First-principles data

We ran HSE06+D3(BJ)-ATM on a Ga_In center in a sheet of BiInSe3 (in-plane biaxial strain ε = -0.8%, substitution fraction 1/7) (remark: doubtful) and found that its electron affinity is 4.76 eV. As measured, WS2 (R3m) has an electron affinity of 3.62 eV (film, 1 layer, inverse photoemission with UPS). When an ultrathin sheet of tungsten(IV) sulfide (WS2) (P6_3/mmc) (2-layer) is calculated with HSE06@PBE, the electron affinity is 3.59 eV. We ran HSE06@PBE on the (11-20) surface of CdZnSe2 (R3m) (4.1 Å thick film) and found that its electron affinity is 3.38 eV. When the (001) surface of FeCoP (Pnma) (12.9 Å thick film) is calculated with PBEsol, the DOS near E_F (about ±0.2 eV) is 0.676 states/eV per atom, the spin polarisation in the vicinity of the Fermi level is -33.69 % and the maximum local spin moment is 1.999 μB. When a (001) film of Co3Pd2 (about 8 Å thick ({210} on the underlying cubic axes), with Ag for the outermost Pd) is calculated with LDA (VWN), the DOS near E_F (about ±0.2 eV) is 1.165 states/eV per atom, the spin polarisation in the vicinity of the Fermi level is -70.02 % and the maximum local spin moment is 1.819 μB. Measurements on ZnCl2 (P21/c) find a volume of 25.33 Å³/atom (diffraction). We ran MACE-MPA-0 (machine-learned potential) on zinc(II) chloride (ZnCl2) (Pna2_1) and found that its cell volume per atom is 29.4 A^3/atom. When GaAlAs2 (Cm) is calculated with PBEsol, the unit cell dimension a is 17.45 Å, the lattice constant b is 4.016 Å, the unit-cell parameter c is 8.031 Å, the mass per unit volume is 4.487 g cm⁻³, the avg. NN distance r_NN is 2.455 Å and the β (conventional cell) is 103.3 deg. When Br substituting for S (3-fold site) in Mo6SnS8 (R-3) (1 in 16) is calculated with LDA (remark: doubtful), the DOS near E_F (about ±0.4 eV) is 0.411 states/eV per atom. When MgZr3 (Pm-3m) is calculated with PW91 (remark: doubtful), the Fermi-surface average of v_F is 2.323 10⁵ m/s. When Co6Cu (R-3m) is calculated with EAM (force field) (remark: without LO-TO splitting), the top zone-centre optical mode is 307 cm^-1. When FeNi2B3 (C2/m) is calculated with PET-OMat-S (machine-learned potential), the ΔH_f is -0.27 eV/atom. When the (010) surface of AuCuIn2O4 (C2/m) (8.3 Å film) is calculated with PBEsol, the avg. NN distance r_NN is 1.974 Å, the vertical distance between the film's topmost and bottommost nuclei is 6.720 Å and the minimum distance between any two atoms is 1.840 Å. When Hf2PtNiGe2 (R3m) is calculated with PBEsol, the unit cell dimension a is 4.215 Å, the unit-cell parameter c is 20.66 Å, the mass per unit volume is 11.85 g cm⁻³, the avg. NN distance r_NN is 2.533 Å and the minimum distance between any two atoms is 2.482 Å. When Be4SeS3 (P-43m) is calculated with PBEsol, the static relative permittivity is 7.4. When an ultrathin sheet of GeBi2Te4 (R3m) (2-layer) is calculated with r2SCAN+rVV10 (remark: doubtful), the electron affinity is 4.22 eV. When a Fe_Co center (site 1 of 2) in La2Co3 (Cmce) (x_Fe = 5.56%) is calculated with PBEsol, the DOS near E_F (about ±0.4 eV) is 1.095 states/eV per atom, the spin polarisation in the vicinity of the Fermi level is -31.35 %, the total spin moment per cell is 11.46 μB and the maximum local spin moment is 1.780 μB. We ran PBE on TlPbBr3 (Pnma) and found that its effective mass of electrons is 0.41 m_0. When bulk AlP (F-43m) is measured, the band gap is 2.5 eV (4 K, excitonic edge of the indirect gap). When the (110) surface of zinc-blende AlP (F-43m) (17.4 Å film) is calculated with HSE03, the computed energy band gap is 1.70 eV. We ran PBE on the (111) surface of Cu3Ni (Pm-3m) (4.1 Å thick film) (remark: doubtful) and found that its DOS near E_F (about ±0.2 eV) is 0.661 states/eV per atom. We ran PBEsol on Hg4TeSO8 (P2) (remark: doubtful: it includes the strain energy of another functional's geometry) and found that its energy relative to the composition-weighted average of Hg2SO4 and Hg2TeO4 in their P2/c forms is 9.470 meV atom⁻¹. We ran PBE on Cd5SeTe4 (Cm) (remark: doubtful: it relaxed to a cell whose proportions differ from the given one's by over 8%) and found that its cell volume per atom is 34.6 A^3/atom. When GeSiO4 (P21) is calculated with PBE, the computed energy band gap is 4.01 eV. We ran HSE03 on barium ferroniobate (Ba2FeNbO6) (Amm2) (remark: not the ground state) and found that its maximum local spin moment is 4.039 μB. We ran PBE on the (10-11) surface of ilmenite-type LiNbO3 (R-3) (8.7 Å film) and found that its avg. NN distance r_NN is 1.889 Å, its vertical distance between the film's topmost and bottommost nuclei is 8.033 Å and its minimum distance between any two atoms is 1.768 Å. We ran PBE+D4 on the (11-20) surface of Li4SSe (R-3m) (6.2 Å thick film) and found that its surface energy is 0.63 J/m2. Experimentally, Sb2Se3 (orthorhombic, Pbnm setting, Pnma) has an ionisation energy of 5.13 eV ((100) face, XPS valence band edge and secondary electron cut-off). We ran HSE06+D3(BJ) on an ultrathin sheet of rhombohedral diantimony triselenide (3-layer) and found that its ionization potential (IP) is 5.24 eV. We ran revPBE on a Cd_Sc center (site 1 of 3) in YSc2N3 (C2/m) (site fraction 1/8) and found that its computed largest gap near E_F is 0.581 eV and its computed E_gap (HOMO-LUMO) is 0.000 eV. We ran LDA on a Br_S center (next to 2 Mo and 1 W) in NbW2MoS8 (Pmm2) (site fraction 1/32) (remark: doubtful: it includes the strain energy of another functional's geometry) and found that its substitution energy E_sub is 0.41 eV. We ran vdW-DF-cx on a neutral V_Si center (next to 3 Hf and 3 Ti) in HfNb2TiSi4 (R3m) (32-atom simulation cell, with respect to the elemental phases) (remark: doubtful: it includes the strain energy of another functional's geometry) and found that its formation energy E_f is 2.18 eV. We ran PBE on a neutral Si vacancy in PtSiS (P213) (24-atom cell) and found that its average outward relaxation of the first-neighbor shell around the defect is 0.017 Å and its largest atomic shift in the host crystal is 0.217 Å. We ran r²SCAN on the (11-20) surface of Cr2SbTe (P-6m2) (4.0 Å thick film) and found that its DOS near E_F (about ±0.2 eV) is 0.357 states/eV per atom, its spin polarisation in the vicinity of the Fermi level is 100 % and its maximum local spin moment is 3.698 μB. We ran PBE on the (110) surface of molybdenum monocarbide (MoC) (F-43m) (4.9 Å thick film) (remark: doubtful: it includes the strain energy of another functional's geometry) and found that its surface energy is 1.73 J/m2.